Simulation summary

At the AM05 level, monoclinic silicon(IV) oxide (No. 15) (ε_biax = -1.6% in the (010) plane) (remark: doubtful) shows a hole effective mass (harmonic mean over directions) of 2.323 m_e.
According to MACE-MPA-0 (machine-learned potential), LiLu4AlS8 (F-43m) has a mean atomic volume of 23.0 A^3/atom.
According to r²SCAN+D3(BJ)-ATM, hexagonal hafnium(IV) silicate (No. 187) (ε_biax = -2% in the (10-10) plane) has a theoretical energy band gap of 5.28 eV. When unstrained HfSiO4 (amorphous) is measured, the band gap is 6.0 eV.
At the DFT (PBEsol) level, orthorhombic W3MoRu2 (No. 38) (P = 8 GPa) shows a unit-cell edge length a of 3.835 angstrom, a cell parameter along the b axis of 3.843 angstrom, a lattice constant c of 11.90 angstrom, a calculated density of 16.08 g/cm3, an average nearest-neighbor distance of 2.672 angstrom and a minimum first-shell distance around Ru of 2.672 angstrom.
At the AM05 level, InCrCN (P4/mmm) shows an enthalpy of formation of 0.76 eV per atom.
At the SevenNet-0 (machine-learned potential) level, monoclinic InAgO (No. 12) (remark: without LO-TO splitting) shows a highest-frequency Γ mode without LO–TO splitting of 487 cm-1.
According to optB88-vdW, trigonal MgGe2ZrO5 (No. 156) (ε_biax = +0.75% in the (0001) plane) (remark: doubtful) has a conduction-band effective mass of 0.79 m_e.
According to LAK, Hf6CN3 (Pm) (+1.5% biaxial strain in the (100) plane, other dimensions held) has a density of states within about 0.2 eV of the Fermi energy of 0.318 states/eV per atom.
According to DFT (PBE), HfZrNb2N4 (P2/m) (+1.6% biaxial strain in the (001) plane, other dimensions held) has a density of states within about 0.2 eV of the Fermi energy of 0.357 states/eV per atom.
At the LDA (VWN) level, monoclinic Sn3GeO8 (No. 12) shows a conduction-band effective mass of 0.18 m_e.
At the SevenNet-l3i5 (machine-learned potential) level, tetragonal ScInGaN3 (No. 107) shows a lowest Γ-point phonon frequency excluding acoustic modes (imaginary reported as negative) of -146.4 cm-1.
According to DFT (PBE), monoclinic NbNi3P2 (No. 6) has a mean atomic volume of 12.3 A^3/atom.
At the r²SCANh level, monoclinic YGa2AlN4 (No. 10) (in the unit cell of YSc2AlN4) shows a theoretical smallest valence-to-conduction band gap at the same k-point of 2.168 eV.
At the r2SCAN meta-GGA level, rhombohedral Cs2LiInCl6 (No. 166) (ε_biax = -1.6% in the (0001) plane) shows a conduction-band effective mass of 0.82 m_e.
At the GFN1-xTB (tight binding) level, GeBi2Te4 (R-3m) (-1% biaxial strain in the (0001) plane) (remark: without LO-TO splitting) shows a highest-frequency Γ mode without LO–TO splitting of 184 cm-1. As measured, unstrained GeBi2Te4 (R-3m) has a highest zone-centre phonon of 159.8 cm⁻¹ (single crystal, 4 K, Raman scattering).
According to DFT (PBEsol), orthorhombic Sr2PdO3 (No. 71) (+1% uniaxial deformation along [001]) has a lowest Γ-point phonon frequency excluding acoustic modes (imaginary reported as negative) of -153.4 cm-1.
At the DFT-LDA level, kalininite (zinc thiochromite) shows a magnetic moment per atom of 0.85 Bohr magnetons per atom. Experiment gives ZnCr2S4 (Fd-3m) a saturation moment per atom of 0.8571 μB (single crystal, in a saturating field, 1.5 K, pulsed-field magnetisation).
According to DFT (PBEsol), monoclinic Ni3GeSi2 (No. 6) (+1% uniaxial deformation along [001]) has a mean atomic volume of 11.8 A^3/atom.
At the SevenNet-l3i5 (machine-learned potential) level, orthorhombic Al4P3As (No. 38) shows a lowest Γ-point phonon frequency excluding acoustic modes (imaginary reported as negative) of 86.45 cm-1.
At the r2SCAN meta-GGA level, InBi (F-43m) (remark: doubtful: it includes the strain energy of another functional's geometry) shows an E − E(P4/nmm) of -97.56 meV per atom.
According to r2SCAN meta-GGA, trigonal SnSi5C6 (No. 156) has a hole effective mass (harmonic mean over directions) of 0.606 m_e.
At the MACE-MPA-0 (machine-learned potential) level, orthorhombic lead zirconate titanate 50/50 (No. 25) shows a mean atomic volume of 14.7 A^3/atom.
According to WC, tetragonal MnFeNi6 (No. 123) (P = 2.5 GPa) has a magnetic moment per atom of 1.18 Bohr magnetons per atom.
At the DFT (PBE) level, rock-salt InN (Fm-3m) shows a mean atomic volume of 13.1 A^3/atom. Measurements on InN (P63mc) find a volume of 15.39 Å³/atom (diffraction).